cadmium mercury zinc selenide (CdHg3Zn3Se7) [R3m, rhombohedral] by PET-MAD-S 1.6 (machine-learned potential) → volume 26.5 Å³ per atom
Ag2TiBr6 [R-3] by HSE06 (remark: doubtful: it includes the strain energy of another functional's geometry) → ΔHf -0.97 eV atom⁻¹
SrAg2GeS4 [Pmn21], -1.5% biaxial strain in the (100) plane by PET-OMat-S+D3(BJ) (machine-learned potential) (remark: doubtful: it relaxed to a cell whose proportions differ from the given one's by over 8%) → E_strain 1.321 meV atom⁻¹, mean in-plane normal stress in the tension-positive convention -0.623 GPa
hafnium titanium phosphide (Hf3TiP4) [P-6m2, hexagonal] by r2SCAN → density of states N(E) averaged over approximately EF ± 0.4 eV 0.309 states/eV per atom
magnesium cadmium zinc sulfide (Mg3Cd2ZnS6) [P-4m2, tetragonal] by PET-MAD-S 1.6 (machine-learned potential) → incompressibility 62 GPa
Ag2O6PV [C2/m, monoclinic] by PBEsol → ΔHf -1.69 eV atom⁻¹
C6H14Se5 [C2, monoclinic], at 3 GPa by r2SCAN+D3(BJ) → volume 10.7 Å³ per atom
intermetallic ZrNi2In5 [I4/mmm, tetragonal], +1.5% biaxial strain in the (001) plane, other dimensions held by vdW-DF2 → density of states N(E) averaged over approximately EF ± 0.2 eV 0.479 states/eV per atom, E_strain 3.721 meV atom⁻¹, mean in-plane normal stress in the tension-positive convention 1.817 GPa
tungsten molybdenum selenide (W2MoSe6) [P-6m2, hexagonal] by evGW0@r2SCAN → computed lowest direct bandgap 2.051 eV
HgSe3Te3Zn5 [P3m1, trigonal], at 1.5 GPa by LDA → computed lowest direct bandgap 0.236 eV
Ag4CuIn3 [P3m1] by r2SCAN → volume 19.0 Å³ per atom
carbon diselenide (CSe2) [P42/mnm, tetragonal] by rVV10 (remark: doubtful) → hole effective mass (harmonic mean over directions) 0.960 m₀
GaIn6P2Sb5 [R3m, rhombohedral], at 1.5 GPa by PBEsol → volume 30.2 Å³ per atom
iron cobalt germanide (FeCo2Ge) [P4/mmm, tetragonal] by vdW-DF (remark: doubtful: it includes the strain energy of another functional's geometry) → ΔHf 0.05 eV atom⁻¹; vs lab value: FeCo2Ge (Fm-3m): formation enthalpy -0.1202 eV/atom (powder, 298 K, high-temperature direct synthesis calorimetry)
silver bismuth selenide (Ag3BiSe4) [I-42m, tetragonal], -2.4% biaxial strain in the (001) plane by MVS → density of states N(E) averaged over approximately EF ± 0.2 eV 0.443 states/eV per atom
intermetallic W2Mo3Ni [Pmmm, orthorhombic] by r2SCAN → density of states N(E) averaged over approximately EF ± 0.2 eV 0.992 states/eV per atom
COV2 [P63/mmc, hexagonal] by r2SCAN → stiffness matrix element C33 465.3 GPa, stiffness matrix element C44 97.87 GPa, VRH Poisson's ratio 0.317, longitudinal sound speed in the polycrystalline material 8.447 km s⁻¹, vt (polycrystal) 4.375 km s⁻¹, Debye temperature from elastic constants 697.5 K
Mg4SSe2Te [C222, orthorhombic], -0.8% uniaxial strain along [001] by PBEsol → volume 26.7 Å³ per atom
BaRhBiO6 [P-31m] by MACE-MPA-0 (machine-learned potential) → incompressibility 69 GPa
CNdPRu2 [Cmcm, orthorhombic] by PBEsol+SOC → density of states N(E) averaged over approximately EF ± 0.2 eV 1.274 states/eV per atom, largest local magnetic moment (spin contribution) 2.880 μB, maximum absolute m_orb over all atomic sites 1.973 μB
intermetallic FeCoPdNi [P2/m, monoclinic], +1% biaxial strain in the (001) plane, other dimensions held by EAM (force field) → E_strain 2.738 meV atom⁻¹, mean in-plane normal stress in the tension-positive convention 3.473 GPa
intermetallic Fe4IrAl5 [P4/mmm, tetragonal] by PET-OMat-S (machine-learned potential) → VRH shear modulus G 94.64 GPa, Young's modulus E in the Hill approximation 241.1 GPa, stiffness matrix element C11 262.2 GPa, stiffness matrix element C12 127.8 GPa, stiffness matrix element C13 142.4 GPa, stiffness matrix element C33 247.9 GPa
CS2 [Cmce], at 0.5 GPa by rVV10 → volume 23.6 Å³ per atom
yttrium scandium aluminum nitride (YSc2AlN4) [Cm, monoclinic] by PBEsol → wavenumber of the lowest-lying optical phonon at the Brillouin zone centre (negative if imaginary) 178.5 cm^-1
Ag2CdS2Se2Si [C2, monoclinic], +1.6% biaxial strain in the (001) plane, other dimensions held by mBJ → computed lowest direct bandgap 1.871 eV
Mn7PdN2 [P4/mmm] by MACE-MPA-0 (machine-learned potential) (remark: not the ground state) → stiffness matrix element C44 97.84 GPa, VRH Poisson's ratio 0.240, longitudinal sound speed in the polycrystalline material 5.972 km s⁻¹, vt (polycrystal) 3.495 km s⁻¹, Debye temperature from elastic constants 518.8 K
Mo4ReS9Te [Cm, monoclinic], -0.8% biaxial strain in the (001) plane by HSE06+D3(BJ) → density of states N(E) averaged over approximately EF ± 0.4 eV 0.257 states/eV per atom, spin polarization around the Fermi energy 7.13 %
intermetallic Mg5Ni6Al [Immm, orthorhombic] by EAM (force field) → wavenumber of the lowest-lying optical phonon at the Brillouin zone centre (negative if imaginary) -81.11 cm^-1
cesium rhenium hydride (Cs3ReH6) [Fm-3m, cubic] by SCAN+rVV10 → total magnetic moment per atom 0.20 μB per atom
Mo2Ag2NiAl3 [P4mm] by r2SCAN → volume 15.0 Å³ per atom
cesium potassium sodium arsenide (CsKNaAs) [P-3m1, trigonal], on the lattice of CsKNaP by SevenNet-l3i5 (machine-learned potential) → stiffness matrix element C44 10.24 GPa, VRH Poisson's ratio 0.292, longitudinal sound speed in the polycrystalline material 3.235 km s⁻¹, vt (polycrystal) 1.754 km s⁻¹, Debye temperature from elastic constants 178.2 K
intermetallic In2Au2Sn [P3m1, trigonal] by PBEsol → volume 23.8 Å³ per atom